Simulation summary

Task: estimate the HSE06 result for ordered CdSe0.2Te0.8 in I4/mmm.
Answer: calculated VBM–CBM gap 0.00 eV
In experiments on CdSe0.2Te0.8 (alloy, F-43m), the band gap is 1.43 eV (photoluminescence).

Q: What does LDA give for FePO4 in Cmcm (spins ferromagnetic)?
A: The calculated VBM–CBM gap is 0.00 eV.

Q: What does PBEsol give for Ba3B2N4 in P212121 ((001)-plane biaxial strain: +0.8%)?
A: The calculated VBM–CBM gap is 2.52 eV.

Task: estimate the r2SCAN result for ordered Mg0.8Cd0.2O in I4/m (lattice fixed to that of Mg4ZnO5).
Answer: calculated VBM–CBM gap 3.52 eV